Calculated properties

MACE-MPA-0 (machine-learned potential) gives TeMoO6 (P4/mmm) a minimum optical phonon frequency ω_min at the Γ point (imaginary modes negative) of -223.8 1/cm.

DFT-LDA gives Heusler Co₂FeSi a mean Fermi speed of 2.116 10⁵ m/s and a maximum spin magnetic moment on a single atom of 2.478 μ_B. Experimentally, it has an ordered moment of 2.6 μB (L2_1 full Heusler, for Fe, 300 K, XMCD at L2).

PBE+D3(BJ) predicts that GeSiO4 (C2) (at 3 GPa) has an electron effective mass of 0.56 m₀.

r2SCAN meta-GGA predicts that TaWGe₂Si₂ (P4/mmm) has a DOS within ~0.2 eV of EF of 0.218 states/eV per atom.

HSE06 hybrid DFT gives CrKO₂ (C2/m) a magnetic moment of 0.00 μ_B/atom.

revPBE predicts that Na2PbO2 (C2/c) has a calculated smallest valence-to-conduction band gap at the same k-point of 2.155 eV.

rev-vdW-DF2 predicts that InTlGeCl₃I₃ (R3m) ((0001)-plane biaxial strain: -3%) has a volume of 30.9 Å³ per atom.

HSEsol gives an ultrathin sheet of BP an ionisation energy of 5.43 eV.

DFT (PBE) predicts that Mn3Ni3BiP2 (P-6) has a ρ_calc of 8.354 g/cm3, a ⟨dNN⟩ of 2.373 Å, an a of 6.201 Å, a unit-cell parameter c of 3.652 Å and a mean distance d_avg of the 3 nearest atoms from the Bi site of 2.549 Å.

optB86b-vdW predicts that Ti₂SrSi₂ (P3̄m1) has a calculated electronic band gap of 0.00 eV.

PET-MAD-S 1.6 (machine-learned potential) gives rock-salt LaSb (Fm-3m) a bulk modulus B0 of 47 GPa. When it is measured, the bulk modulus is 71.5 GPa.

DFT (PBEsol) predicts that PdNiSi2 (Pmc21) (-1.6% uniaxial strain along [100]) has an a of 3.322 Å, a b-axis lattice constant of 5.887 Å, a unit-cell parameter c of 5.372 Å, a ρ_calc of 6.997 g/cm3, a ⟨dNN⟩ of 2.327 Å and a min. Si–1NN distance of 2.301 Å.